ordered Hg₀.₂₅Zn₀.₇₅S₀.₂₅Te₀.₇₅ (P3m1, #156), biaxial ε_∥ = +2.4%, (10-10) plane
functional: DFT (r2SCAN)
remark: without LO-TO splitting
top zone-centre optical mode: 291 cm-1

Mg2 S1 Se2 Zn1 (Imm2, #44)
functional: MACE-MPA-0 (machine-learned potential)
remark: without LO-TO splitting
top zone-centre optical mode: 314 cm-1

TiPtAl2 (P4/mmm)
functional: DFT (PBEsol)
remark: without LO-TO splitting
top zone-centre optical mode: 326 cm-1

Ag1 Al1 Zr1 (P-6m2, #187)
functional: PET-OMAD-S (machine-learned potential)
remark: without LO-TO splitting
top zone-centre optical mode: 305 cm-1

InGa2AlSb4 (P-42m), -1% biaxial strain in the (001) plane
functional: SevenNet-l3i5 (machine-learned potential)
remark: without LO-TO splitting
top zone-centre optical mode: 270 cm-1

Ir3 Nb1 (Pm-3m, #221), uniaxial strain ∥ [110]: +2%
functional: DFT (PBEsol)
remark: without LO-TO splitting
top zone-centre optical mode: 175 cm-1

titanite-type CaGe₂O₅ (C2/c, #15), uniaxial strain ∥ [010]: -1%
functional: DFT (r2SCAN)
remark: without LO-TO splitting
top zone-centre optical mode: 881 cm-1

Ca1 Lu2 O6 Sn1 (R3, #146)
functional: DFT (r2SCAN)
remark: without LO-TO splitting
top zone-centre optical mode: 618 cm-1

Ag1 H1 Te1 (P2₁/m, #11)
functional: DFT (r2SCAN)
remark: without LO-TO splitting
top zone-centre optical mode: 1828 cm-1

HfCuSi2 (P4/nmm)
functional: DFT (PBEsol)
remark: without LO-TO splitting
top zone-centre optical mode: 363 cm-1

Bi1 Nb1 O4 (C2/c, #15), biaxial ε_∥ = +1%, (001) plane
functional: LC-ωPBE
remark: without LO-TO splitting
top zone-centre optical mode: 803 cm-1
measured: unstrained Bi1 Nb1 O4 (Pnna): highest zone-centre phonon = 894 cm⁻¹ (powder, Raman scattering at room temperature)

Ga1 V1 (Cmmm, #65)
functional: vdW-DF-cx
remark: without LO-TO splitting
top zone-centre optical mode: 284 cm-1

Fr2 I6 K1 Sc1 (Fm-3m, #225)
functional: DFT (r2SCAN)
remark: without LO-TO splitting
top zone-centre optical mode: 206 cm-1

α-WSnO₄, (001)-plane biaxial strain: +1.5%, cell clamped out of plane
functional: DFT (PBEsol)
remark: without LO-TO splitting
top zone-centre optical mode: 946 cm-1
measured: unstrained WSnO4 (Pnna): highest zone-centre phonon = 778 cm⁻¹ (powder, micro-Raman spectroscopy)

SrO (P63/mmc), started as wurtzite
functional: DFT (LDA)
remark: without LO-TO splitting
top zone-centre optical mode: 337 cm-1
measured: SrO (Fm-3m): highest zone-centre phonon = 224.2 cm⁻¹ (TO mode)

SrSb (Immm)
functional: DFT (PBEsol)
remark: without LO-TO splitting
top zone-centre optical mode: 166 cm-1

Na1 Rh1 Te2 (R-3m, #166)
functional: DFT (LDA)
remark: without LO-TO splitting
top zone-centre optical mode: 212 cm-1

Ca1 Cl1 N1 Sr1 (P6₃mc, #186)
functional: DFT (PBEsol)
remark: without LO-TO splitting
top zone-centre optical mode: 481 cm-1

As1 In6 N1 P4 (P3m1, #156), under an applied pressure of 2 GPa
functional: GFN1-xTB (tight binding)
remark: without LO-TO splitting
top zone-centre optical mode: 416 cm-1

In1 Na1 Se1 Te1 (R3m, #160)
functional: PET-OMat-S (machine-learned potential)
remark: without LO-TO splitting
top zone-centre optical mode: 239 cm-1

Ag1 Al4 (R-3m, #166)
functional: hybrid DFT (HSE06)
remark: without LO-TO splitting
top zone-centre optical mode: 319 cm-1

GaAl4Sb2As3 (R3m)
functional: PET-OMat-S (machine-learned potential)
remark: without LO-TO splitting
top zone-centre optical mode: 362 cm-1

Ga3 N1 P2 (Imm2, #44)
functional: PET-OMAD-S (machine-learned potential)
remark: without LO-TO splitting
top zone-centre optical mode: 570 cm-1

ordered PbGe₀.₅Si₃.₅ (Imm2, #44)
functional: DFT (r2SCAN)
remark: without LO-TO splitting
top zone-centre optical mode: 463 cm-1

Cd3Zn5S6Se2 (P3m1)
functional: Stillinger-Weber (force field)
remark: without LO-TO splitting
top zone-centre optical mode: 451 cm-1

chalcopyrite ZnSiN₂
functional: DFT (LDA)
remark: without LO-TO splitting
top zone-centre optical mode: 893 cm-1

ordered Si₀.₅Sn₀.₅ (R3m, #160)
functional: DFT (r2SCAN)
remark: without LO-TO splitting
top zone-centre optical mode: 352 cm-1

Al3 Cu1 Sc3 Si2 (P-62m, #189)
functional: MACE-MPA-0 (machine-learned potential)
remark: without LO-TO splitting
top zone-centre optical mode: 320 cm-1

Cu3 Ti1 (Fm-3m, #225)
functional: hybrid DFT (HSE06)
remark: without LO-TO splitting
top zone-centre optical mode: 267 cm-1

Cu5 Sn1 (C2/m, #12)
functional: PET-OMat-S (machine-learned potential)
remark: without LO-TO splitting
top zone-centre optical mode: 222 cm-1

NaGeSb (P63mc), +1% biaxial strain in the (0001) plane
functional: DFT (PBEsol)
remark: without LO-TO splitting
top zone-centre optical mode: 214 cm-1

B2 N1 P1 (P-4m2, #115)
functional: PBEsol+D4
remark: without LO-TO splitting
top zone-centre optical mode: 985 cm-1